DFT results

- Nb$_{2}$Se$_{5}$ (I4/mmm, no. 139): SevenNet-l3i5 (machine-learned potential) volume 42.6 Å³/atom
- In$_{2}$Ga$_{3}$NAs$_{4}$ (R3m, no. 160): DFT (r2SCAN) volume 22.3 Å³/atom
- GeYSbS$_{4}$ (I-4m2, no. 119): PET-OMAD-S (machine-learned potential) volume 22.8 Å³/atom
- HfN (P63mc): vdW-DF-cx volume 14.5 Å³/atom; vs lab value: HfN (Fm-3m): volume 11.53 Å³/atom (diffraction)